According to r2SCAN+SOC, the (001) surface of W2Mo5 in C2/m (10.5 Å film) has a DOS within ~0.2 eV of EF of 0.813 states/eV per atom.
According to PBE+D3(BJ), ZrCl4 in #13 (remark: doubtful) has a cell volume per atom of 27.6 Å³ per atom. When ZrCl4 (P2/c) is measured, the volume is 27.82 Å³/atom (diffraction).
At the PBEsol level, ordered Ge0.75Si0.25O2 in #10 shows a calculated width of the largest electronic gap close to EF of 1.821 eV and a calculated gap between the highest occupied and lowest unoccupied levels of 1.821 eV.
At the PBE level, a (0 0 1)-oriented face-centered cubic Pt surface (9.9 Å thick film) shows an E_surf of 1.86 J/m^2. As measured, Pt (Fm-3m) has a mean surface energy of 2.28 J/m² (polycrystal).